First-principles data

Experimentally, NaBr (Fm-3m) at ambient pressure has a volume of 26.64 Å³/atom (diffraction). Within DFT (PBEsol), rock-salt NaBr in Fm-3m (at 6 GPa) is found to have an average volume per atom of 22 A^3/atom. Within PET-OMAD-S (machine-learned potential), Mg2AlIn3Se8 in R-3m is found to have a shear sound speed (polycrystalline) of 1.669 km/s and a ΘD (elastic) of 192.6 K. Within N12, Cd3Hg2S4Te in Imm2 (at 4 GPa) is found to have a computed band gap Eg of 0.2 eV. Sr2Si3GeO10 in P-1 was studied in DFT (r2SCAN), where its crystallographic density Dx equals 4.662 g/cm³, its avg. NN distance rNN equals 1.765 Å, its a-axis length equals 5.397 Å, its b equals 5.483 Å, its lattice parameter c equals 6.717 Å and its average of the 7 shortest interatomic distances from the Sr site equals 2.500 Å. Within MS-PBEl, Nb2WMo in Cmm2 is found to have an average volume per atom of 17 A^3/atom. Within DFT (r2SCAN), CaMgRh2Ge2 in P-3m1 is found to have an average volume per atom of 18 A^3/atom. Within vdW-DF3-opt2, CuInBi in P63mc is found to have an average volume per atom of 24 A^3/atom. Ca4La4IrRu in I4/mmm (-0.5% isotropic strain within the (001) plane) was studied in r2SCAN+SOC, where its DOS near EF (about ±0.2 eV) equals 0.828 states/eV per atom. Within DFT (PBEsol), MgZnCdSe3 in P1 is found to have a crystallographic density Dx of 4.780 g/cm³, an avg. NN distance rNN of 2.494 Å, an a-axis length of 7.183 Å, a b of 7.195 Å, a lattice parameter c of 7.210 Å and an average of the 4 shortest interatomic distances from the Se site of 2.549 Å. Within hybrid DFT (HSE06), Rh4NiAu in P4/mmm is found to have a computed band gap Eg of 0.0 eV. LuScGe2O7 in C2 was studied in DFT (r2SCAN) (remark: without LO-TO splitting), where its maximum zone-center phonon frequency (no LO-TO splitting) equals 949 cm^-1. Within DFT (r2SCAN), TiFe2Co2Au in Imm2 (+2% biaxial strain in the (001) plane) (remark: doubtful) is found to have a DOS near EF (about ±0.2 eV) of 0.607 states/eV per atom, a spin polarization near EF of -34.41 %, a maximum site-projected spin moment of 2.849 Bohr magnetons, a strain energy Es of 8.051 meV per atom and a mean biaxial stress (tension positive) of 4.683 GPa. Sc2FeRuIn2 in Amm2 (uniaxial strain ε = +3.6% along [100]) was studied in N12-SX, where its computed min. direct gap equals 0.846 eV. Ba2CrVSO5 in I4mm (with the lattice vectors of Ba2CrNbSO5) was studied in DFT (r2SCAN) (remark: without LO-TO splitting), where its maximum zone-center phonon frequency (no LO-TO splitting) equals 608 cm^-1. HfZrSnSe6 in P312 (-1% isotropic strain within the (0001) plane) was studied in rVV10, where its average volume per atom equals 26 A^3/atom. Within rigid-ion Morse (force field), Mg4SnSiO8 in I-4 is found to have an average volume per atom of 13 A^3/atom. Within DFT (r2SCAN), YAg2Si2 in Fmmm is found to have a computed band gap Eg of 0.0 eV. Within DFT (PBEsol), barium thiosilicate in P21/m is found to have a computed band gap Eg of 2.9 eV. MgTiPtCu in F-43m was studied in DFT (r2SCAN), where its EPC constant λ equals 0.523 and its mean free path le of conduction electrons at room temperature equals 2.921 nm. In experiments on unstrained C (Fd-3m), the thermal conductivity is 2200 W/(m K) (300 K). In experiments on unstrained C (diamond, Fd-3m), the thermal conductivity is 2000 W/(m K) (293 K) and the thermal conductivity is 19.5 W/(cm K) (300 K). Within DFT (r2SCAN), C in Fd-3m (+2.4% uniaxial strain along [111]) is found to have a lowest ω_opt(Γ) (< 0 if imaginary) of 1249 cm^-1, a mean phonon thermal conductivity κph at a temperature of 300 K of 2053 W m-1 K-1, a lattice thermal conductivity κ⊥ (normal to c) at room temperature of 2092 W m-1 K-1, a c-axis phonon thermal conductivity κph at room temperature of 1975 W m-1 K-1 and an isotopically pure lattice thermal conductivity κ_pure at room temperature, averaged over x, y and z of 2921 W m-1 K-1. LaIrPt in Imma was studied in MS-PBEl, where its formation enthalpy equals -0.9 eV atom⁻¹. La6Cu2SiGeSe14 in P3 (uniaxial strain ε = -3.6% along [1-100]) was studied in hybrid DFT (HSE06), where its computed min. direct gap equals 2.358 eV, its strain energy Es equals 8.298 meV per atom and its tension-positive uniaxial stress equals -2.850 GPa. CsSbTe2 in R-3m was studied in hybrid DFT (HSE06), where its electron effective mass m* equals 0.16 m0. Hf3TiC2Ge2 in P3m1 was studied in DFT (PBEsol) (remark: doubtful), where its DOS near EF (about ±0.2 eV) equals 0.346 states/eV per atom. Within DFT (PBEsol), AgSnF3 in P1 (remark: without LO-TO splitting) is found to have a maximum zone-center phonon frequency (no LO-TO splitting) of 420 cm^-1. Experimentally, unstrained PbO2 (P42/mnm) has a volume of 13.88 Å³/atom (diffraction). Within B3LYP, β-lead dioxide in P42/mnm (+1.5% isotropic strain within the (110) plane) is found to have an average volume per atom of 15 A^3/atom. Within PBEsol+DMFT, Pd4Ag3 in I4/mmm is found to have a largest screened d-shell local moment in the paramagnetic phase of 0.054 Bohr magnetons, a max. instantaneous d moment of 0.637 Bohr magnetons and a mass enhancement m*/m of 1.099. Within DD-r2SCANH, Ca2Al3GaTe8 in Pm is found to have a computed min. direct gap of 2.256 eV. Within HSEsol, NiPbO3 in R-3 is found to have a compression modulus of 30 GPa. Within HISS, Sn3NO4F3 in R3 (at a pressure of 5 GPa) is found to have an average volume per atom of 15 A^3/atom. ZrWB4 in Immm was studied in DFT (PBEsol), where its compression modulus equals 295 GPa. Within DFT (LDA), Mg2ScPd3 in P4/mmm (remark: doubtful: it includes the strain energy of another functional's geometry) is found to have a formation enthalpy of -0.8 eV atom⁻¹.